Crystal & Space group & Case & Functional & Remark & Result & observed \\
\hline
TlAgS(210) slab & No. 62 & - & DFT-r2SCAN & - & E_surf 0.29 J/m2 & - \\
SrAg4Cd & No. 187 & - & DFT-PBEsol & - & mass density 8.13 g/cm3; energy relative to the most stable decomposition products 6 meV atom⁻¹; DOS at E_F 0.42 per eV per atom & - \\
ZrZn & Pm-3m & wavelength: 633, thickness: 10 & r²SCAN, from the optical spectrum & - & conduction-electron plasma energy 2.04 eV & - \\
dinickel boride (Ni2B) & No. 62 & - & DFT-r2SCAN & - & atomic volume 8.7 Å³ per atom & Ni2B (I4/mcm): volume = 8.82 Å³/atom (diffraction) \\
NaSn & No. 142 & - & phonons at Γ and the response to a field (r²SCAN) & - & static relative permittivity supplied to AMSET 26.7; effective polar-mode energy E_po 15 meV & - \\
Ag2CdSiTeSe3(010) slab & No. 8 & - & DFT-r2SCAN & - & E_surf 0.38 J/m2 & - \\
Ba4InSbO8 & No. 65 & - & DFT-HSE06 & - & calculated direct gap E_g^dir 4.30 eV; calculated band gap with SOC 4.22 eV & - \\
Fe2O(BO3) warwickite & No. 14 & u: 4.0, double counting: following, bands: pbesol, kelvin: 600, wavelength: 633 & PBEsol+DMFT at 600 K with U = 4 eV and no U on the anions, paramagnetic, at long wavelengths & with a gap that is probably too wide & static electronic refractive index (DFT+DMFT) 1.978 & - \\